Simulation summary

Calculations on Kr (Fm$\bar{3}$m) (under 2 GPa pressure) with HSE06+D3 yield an absorption edge at α = 10 μm⁻¹ of 9.508 eV, a R at 589 nm of 3.883 %, a refractive index at 589 nm of 1.491, an extinction coefficient κ (λ = 589 nm) of 0.000, a refractive index at 193 nm of 1.590 and an extinction coefficient κ (λ = 193 nm) of 0.000. Experimentally, Kr (solid, Fm-3m) at ambient pressure has a refractive index of 1.346 (at 546.1 nm, solid at the triple point).

With DFT-PBEsol, we obtain for RhSbTe (Pmn2$_{1}$) a density of states within about 0.2 eV of the Fermi energy of 0.187 states/eV per atom.

With DFT (LDA), we obtain for Fe$_{2}$Na$_{2}$OSe$_{2}$ (I4/mmm) (AFM ↑↓↑↓) (remark: doubtful) an energy referenced to the calculation started from parallel spins of -8.434 meV per Fe atom.

Calculations on In$_{2}$Te (P6$_{3}$/mmc) with DFT (r2SCAN) yield a density of states within about 0.2 eV of the Fermi energy of 0.251 states/eV per atom.

With rVV10, we obtain for C5FeSe5 (C2/c) a frequency of the lowest Γ-point optical mode (negative values denote imaginary frequencies) of 19.02 cm⁻¹.

With vdW-DF, we obtain for AlRuNbMg (F$\bar{4}$3m) a polycrystalline shear modulus in the Voigt-Reuss-Hill approximation of 59.89 GPa, an E$_{VRH}$ of 157.7 GPa, an elastic tensor component C$_{11}$ of 184.0 GPa, an elastic tensor component C$_{12}$ of 122.9 GPa and an elastic tensor component C$_{44}$ of 93.70 GPa.

Calculations on MnGeSb$_{2}$O$_{8}$ (Cmmm) with hybrid DFT (HSE06) (remark: not the ground state) yield a ΔH$_{f}$ of -1.54 eV/atom.

Calculations on VScSb (I4/mmm) with DFT (r2SCAN) yield a density of states within about 0.2 eV of the Fermi energy of 0.800 states/eV per atom, a polycrystalline shear modulus in the Voigt-Reuss-Hill approximation of 57.49 GPa, an E$_{VRH}$ of 146.6 GPa, an elastic tensor component C$_{11}$ of 151.4 GPa, an elastic tensor component C$_{12}$ of 81.98 GPa and an elastic tensor component C$_{13}$ of 79.60 GPa.

Calculations on C$_{10}$H$_{4}$N$_{2}$S$_{2}$ (P2$_{1}$/c) (+2% biaxial strain parallel to (010)) with r2SCAN+rVV10 yield a direction-averaged hole mass m$_{h}$ (harmonic mean) of 2.542 m₀.

Calculations on SmIr₃B (Pm3̄m) with DFT-PBEsol yield a volumetric mass density of 16.43 g/cm^3, an average nearest-neighbor distance of 2.279 Å, a lattice parameter a of 4.209 Å and an average nearest-neighbor distance at the 2-coordinate Ir site of 2.104 Å.

With DFT-PBEsol, we obtain for GaNiZr$_{4}$ (P4/mcc) (under 9 GPa pressure) a density of states within about 0.4 eV of the Fermi energy of 1.125 states/eV per atom.

Calculations on YTaO4 (P-4m2) (at 7.5 GPa) with SevenNet-0 (machine-learned potential) (remark: without LO-TO splitting) yield a highest optical phonon frequency at Γ of 707 cm⁻¹. Measurements on YTaO4 (C2/c) at ambient pressure find a highest zone-centre phonon of 825 cm⁻¹ (powder, Raman at room temperature).

With MACE-MPA-0+D3(BJ) (machine-learned potential), we obtain for AlYB$_{2}$O$_{6}$ (R$\bar{3}$) an elastic tensor component C$_{44}$ of 64.06 GPa, a Hill-averaged Poisson ratio of 0.298, a polycrystalline longitudinal elastic wave velocity v$_{l}$ of 8.438 km/s, a transverse acoustic velocity v$_{T}$ in polycrystalline form of 4.529 km/s and a Debye temperature from elastic constants of 703.7 K.

With DFT-PBEsol, we obtain for Fe$_{2}$VC (Pna2$_{1}$) (ε_[100] = -1.5%, uniaxial) a mean atomic volume of 9.2 Å3/atom.

With hybrid DFT (HSE06), we obtain for ScIn$_{2}$B$_{2}$N$_{5}$ (Cm) a calculated lowest direct bandgap of 2.515 eV.

With r2SCAN+SOC, we obtain for InFe$_{2}$Hf (P4/mmm) (with the lattice vectors of TiFe$_{2}$In) a magnetization M of 0.34 μB/atom.

Calculations on LiICl2 (P63/mmc) (at 1 GPa) with TASK yield a median energy of optical transitions of 8.680 eV.

Calculations on RuCa$_{2}$LiO$_{6}$ (I4/m) ([110] axis strained by +1.6%, remaining dimensions unchanged) with DFT (r2SCAN) yield a calculated bandgap of 0.00 eV.

With DFT (r2SCAN), we obtain for Nd2InGa (P4/mmm) a mean atomic volume of 27.9 Å3/atom.

Calculations on YBa$_{5}$N$_{6}$ (C2/m) with DFT-PBEsol yield a volumetric mass density of 5.912 g/cm^3, an average nearest-neighbor distance of 2.541 Å and a mean first-shell distance at the N site of 2.439 Å.

With DFT-PBEsol, we obtain for Rh$_{6}$CoTa (P4/mmm) a ΔH$_{f}$ of -0.25 eV/atom.

Calculations on TaNi5Al4 (P4/mmm) with MACE-MPA-0 (machine-learned potential) (remark: without LO-TO splitting) yield a highest optical phonon frequency at Γ of 331 cm⁻¹.

With SG4, we obtain for Pt5AgSi (P4/mmm) an elastic tensor component C$_{33}$ of 312.4 GPa, an elastic tensor component C$_{44}$ of 74.81 GPa, a Hill-averaged Poisson ratio of 0.361, a polycrystalline longitudinal elastic wave velocity v$_{l}$ of 4.393 km/s, a transverse acoustic velocity v$_{T}$ in polycrystalline form of 2.051 km/s and a Debye temperature from elastic constants of 276.9 K.

Calculations on Al$_{5}$Ni$_{2}$Ta (I4/mmm) with r2SCAN+rVV10 yield a mean atomic volume of 13.7 Å3/atom.